Simulation summary

Within r2SCAN, Hg₆S₄SeTe (P3m1) is found to have a theoretical density of 7.577 g cm⁻³, an average nearest-neighbor distance ⟨dNN⟩ of 2.596 angstrom, a unit cell dimension a of 4.292 angstrom, a unit-cell parameter c of 21.13 angstrom and an average of the 4 shortest interatomic distances from the Hg site of 2.637 angstrom. Pb3Ge4S3Se4 (R3m) was studied in PBEsol, where its theoretical density equals 6.781 g cm⁻³, its average nearest-neighbor distance ⟨dNN⟩ equals 2.822 angstrom, its unit cell dimension a equals 4.010 angstrom, its unit-cell parameter c equals 69.86 angstrom and its average of the 6 shortest interatomic distances from the Pb site equals 2.978 angstrom. Within r2SCAN, Fr₂TlGaCl₆ (Fm3̄m) is found to have a theoretical density of 4.824 g cm⁻³, an average nearest-neighbor distance ⟨dNN⟩ of 2.745 angstrom, a unit cell dimension a of 10.87 angstrom and an average of the 6 shortest interatomic distances from the Ga site of 2.384 angstrom. Mg₃PtSi₃Ge₂ (P6̄2m) was studied in r2SCAN, where its theoretical density equals 5.372 g cm⁻³, its average nearest-neighbor distance ⟨dNN⟩ equals 2.614 angstrom, its unit cell dimension a equals 6.657 angstrom, its unit-cell parameter c equals 4.007 angstrom and its average of the 12 shortest interatomic distances from the Si site equals 2.862 angstrom. Mg2Cd4ZnTe7 (R3m) was studied in r2SCAN, where its theoretical density equals 5.104 g cm⁻³, its average nearest-neighbor distance ⟨dNN⟩ equals 2.781 angstrom, its unit cell dimension a equals 4.572 angstrom, its unit-cell parameter c equals 78.54 angstrom and its average of the 4 shortest interatomic distances from the Te site equals 2.803 angstrom. RbCaAuS2 (Cmme) was studied in HSE06, where its theoretical density equals 4.185 g cm⁻³, its average nearest-neighbor distance ⟨dNN⟩ equals 2.628 angstrom, its unit cell dimension a equals 7.453 angstrom, its b-axis length equals 15.01 angstrom, its unit-cell parameter c equals 5.486 angstrom and its average of the 4 shortest interatomic distances from the Ca site equals 2.770 angstrom. PdCuSc₂ (Fm3̄m) was studied in r2SCAN, where its theoretical density equals 6.151 g cm⁻³, its average nearest-neighbor distance ⟨dNN⟩ equals 2.835 angstrom, its unit cell dimension a equals 6.547 angstrom and its average of the 8 shortest interatomic distances from the Sc site equals 2.835 angstrom. In experiments on Rh2LiSi2 (P4/mbm), a = 6.981, c = 2.746 Å (X-ray diffraction). Within r2SCAN, Rh₂LiSi₂ (P4/mbm) is found to have a theoretical density of 6.680 g cm⁻³, an average nearest-neighbor distance ⟨dNN⟩ of 2.493 angstrom, a unit cell dimension a of 6.988 angstrom, a unit-cell parameter c of 2.738 angstrom and an average of the 14 shortest interatomic distances from the Li site of 2.867 angstrom. Within r2SCAN, BaSr₅SSe₃Te₂ (Cm) is found to have a theoretical density of 4.545 g cm⁻³, an average nearest-neighbor distance ⟨dNN⟩ of 3.161 angstrom, a unit cell dimension a of 19.91 angstrom, a b-axis length of 4.543 angstrom, a unit-cell parameter c of 9.126 angstrom and a lattice angle β of the conventional cell of 103.3 °. Within PBEsol, Na₃CrMo₂O₆ (C2/m) (remark: not the ground state) is found to have a theoretical density of 5.559 g cm⁻³, an average nearest-neighbor distance ⟨dNN⟩ of 2.086 angstrom, a unit cell dimension a of 4.995 angstrom, a b-axis length of 8.650 angstrom, a unit-cell parameter c of 5.894 angstrom and a lattice angle β of the conventional cell of 106.4 °. Within r2SCAN, ZrNiCu₄ (F4̄3m) is found to have a theoretical density of 8.628 g cm⁻³, an average nearest-neighbor distance ⟨dNN⟩ of 2.521 angstrom, a unit cell dimension a of 6.776 angstrom and an average of the 16 shortest interatomic distances from the Ni site of 2.839 angstrom. Within r2SCAN, CaBe₃ (P6₃/mmc) is found to have a theoretical density of 1.741 g cm⁻³, an average nearest-neighbor distance ⟨dNN⟩ of 2.364 angstrom, a unit cell dimension a of 6.353 angstrom, a unit-cell parameter c of 3.663 angstrom, a mean Be–neighbor distance (12 nearest neighbors) of 2.651 angstrom and a mean Ca–neighbor distance (12 nearest neighbors) of 3.140 angstrom. ZrIn₂Zn (I4/mmm) was studied in r2SCAN, where its theoretical density equals 7.774 g cm⁻³, its average nearest-neighbor distance ⟨dNN⟩ equals 2.945 angstrom, its unit cell dimension a equals 4.165 angstrom, its unit-cell parameter c equals 9.514 angstrom and its average of the 12 shortest interatomic distances from the Zn site equals 3.089 angstrom. Within r2SCAN, WIr₂Ni (P4/mmm) is found to have a theoretical density of 18.99 g cm⁻³, an average nearest-neighbor distance ⟨dNN⟩ of 2.669 angstrom, a unit cell dimension a of 3.853 angstrom, a unit-cell parameter c of 3.693 angstrom and an average of the 12 shortest interatomic distances from the Ir site of 2.687 angstrom. CsK₂As (Fm3̄m) was studied in r2SCAN, where its theoretical density equals 3.351 g cm⁻³, its average nearest-neighbor distance ⟨dNN⟩ equals 3.584 angstrom, its unit cell dimension a equals 8.277 angstrom and its average of the 8 shortest interatomic distances from the As site equals 3.584 angstrom. Within HSE06+D3, Li2SnI6 (R-3) is found to have a theoretical density of 4.671 g cm⁻³, an average nearest-neighbor distance ⟨dNN⟩ of 2.886 angstrom, a unit cell dimension a of 7.243 angstrom, a unit-cell parameter c of 20.98 angstrom and an average of the 6 shortest interatomic distances from the Sn site of 2.866 angstrom. AsSeBr (P2₁/m) was studied in HSE06+D3, where its theoretical density equals 4.768 g cm⁻³, its average nearest-neighbor distance ⟨dNN⟩ equals 2.569 angstrom, its unit cell dimension a equals 6.468 angstrom, its b-axis length equals 3.779 angstrom, its unit-cell parameter c equals 6.664 angstrom and its lattice angle β of the conventional cell equals 91.41 °. Within HSE06, RbYS₂ (R3m) is found to have a theoretical density of 3.607 g cm⁻³, an average nearest-neighbor distance ⟨dNN⟩ of 2.899 angstrom, a unit cell dimension a of 4.043 angstrom, a unit-cell parameter c of 23.26 angstrom and an average of the 6 shortest interatomic distances from the Rb site of 3.346 angstrom. Within r2SCAN, Sn₄Ge₂Si₃C₃ (Cm) is found to have a theoretical density of 5.216 g cm⁻³, an average nearest-neighbor distance ⟨dNN⟩ of 2.200 angstrom, a unit cell dimension a of 6.545 angstrom, a b-axis length of 11.34 angstrom, a unit-cell parameter c of 6.352 angstrom and a lattice angle β of the conventional cell of 90.02 °. Sc6In3PN2 (C2/m) was studied in r2SCAN, where its theoretical density equals 4.993 g cm⁻³, its average nearest-neighbor distance ⟨dNN⟩ equals 2.481 angstrom, its unit cell dimension a equals 5.872 angstrom, its b-axis length equals 10.18 angstrom, its unit-cell parameter c equals 7.743 angstrom and its lattice angle β of the conventional cell equals 104.7 °. Within r2SCAN, W₃Nb (Pm3̄n) is found to have a theoretical density of 16.03 g cm⁻³, an average nearest-neighbor distance ⟨dNN⟩ of 2.631 angstrom, a unit cell dimension a of 5.111 angstrom and an average of the 12 shortest interatomic distances from the Nb site of 2.857 angstrom. Zr₂TiFe₃ (R3̄m) was studied in r2SCAN (remark: doubtful), where its theoretical density equals 6.949 g cm⁻³, its average nearest-neighbor distance ⟨dNN⟩ equals 2.702 angstrom, its unit cell dimension a equals 5.139 angstrom, its unit-cell parameter c equals 12.47 angstrom and its average of the 6 shortest interatomic distances from the Ti site equals 2.554 angstrom. Within r2SCAN, CuIn4 (Pm-3m) is found to have a theoretical density of 6.654 g cm⁻³, an average nearest-neighbor distance ⟨dNN⟩ of 2.746 angstrom, a unit cell dimension a of 5.072 angstrom and an average of the 6 shortest interatomic distances from the Cu site of 2.536 angstrom. Within HSE06, SrCa4Bi2O2 (Pmm2) is found to have a theoretical density of 5.114 g cm⁻³, an average nearest-neighbor distance ⟨dNN⟩ of 2.581 angstrom, a unit cell dimension a of 4.798 angstrom, a b-axis length of 4.919 angstrom, a unit-cell parameter c of 9.603 angstrom and a mean Sr–neighbor distance (2 nearest neighbors) of 2.492 angstrom. PdAg₂Br₆ (P3̄1m) was studied in r2SCAN, where its theoretical density equals 5.743 g cm⁻³, its average nearest-neighbor distance ⟨dNN⟩ equals 2.593 angstrom, its unit cell dimension a equals 6.606 angstrom, its unit-cell parameter c equals 6.132 angstrom and its Br-site bond distance averaged over the first neighbor shell equals 2.538 angstrom. Within r2SCAN, Mg3Si2 (P4/mbm) is found to have a theoretical density of 2.252 g cm⁻³, an average nearest-neighbor distance ⟨dNN⟩ of 2.607 angstrom, a unit cell dimension a of 6.890 angstrom, a unit-cell parameter c of 4.009 angstrom and a Mg-site bond distance averaged over the first neighbor shell of 2.838 angstrom. Within PBEsol, CoRh₂Zn (P4/mmm) is found to have a theoretical density of 10.71 g cm⁻³, an average nearest-neighbor distance ⟨dNN⟩ of 2.553 angstrom, a unit cell dimension a of 4.229 angstrom, a unit-cell parameter c of 2.861 angstrom and an average of the 12 shortest interatomic distances from the Co site of 2.677 angstrom. Within r2SCAN, Tl₂Ga₂AlAs₅ (R3m) is found to have a theoretical density of 6.124 g cm⁻³, an average nearest-neighbor distance ⟨dNN⟩ of 2.500 angstrom, a unit cell dimension a of 4.168 angstrom, a unit-cell parameter c of 51.35 angstrom and an average of the 4 shortest interatomic distances from the As site of 2.561 angstrom. ScZr2N (Cmmm) was studied in r2SCAN, where its theoretical density equals 5.485 g cm⁻³, its average nearest-neighbor distance ⟨dNN⟩ equals 2.242 angstrom, its unit cell dimension a equals 4.672 angstrom, its b-axis length equals 9.607 angstrom, its unit-cell parameter c equals 3.257 angstrom and its average of the 2 shortest interatomic distances from the Zr site equals 2.210 angstrom. Sc₂TiSnO₇ (Cm) was studied in r2SCAN, where its theoretical density equals 4.045 g cm⁻³, its average nearest-neighbor distance ⟨dNN⟩ equals 1.908 angstrom, its unit cell dimension a equals 6.464 angstrom, its b-axis length equals 9.008 angstrom, its unit-cell parameter c equals 5.288 angstrom and its lattice angle β of the conventional cell equals 100.8 °. In the lab, Cu3VTe4 (P-43m) shows a = 5.859 Å (powder). Within r2SCAN, sulvanite-type Cu₃VTe₄ is found to have a theoretical density of 6.064 g cm⁻³, an average nearest-neighbor distance ⟨dNN⟩ of 2.559 angstrom, a unit cell dimension a of 5.905 angstrom and an average of the 4 shortest interatomic distances from the Cu site of 2.558 angstrom. Within r2SCAN, Cd2AgGaTe4 (I-42m) is found to have a theoretical density of 5.754 g cm⁻³, an average nearest-neighbor distance ⟨dNN⟩ of 2.711 angstrom, a unit cell dimension a of 6.461 angstrom, a unit-cell parameter c of 12.62 angstrom and an average of the 4 shortest interatomic distances from the Cd site of 2.832 angstrom.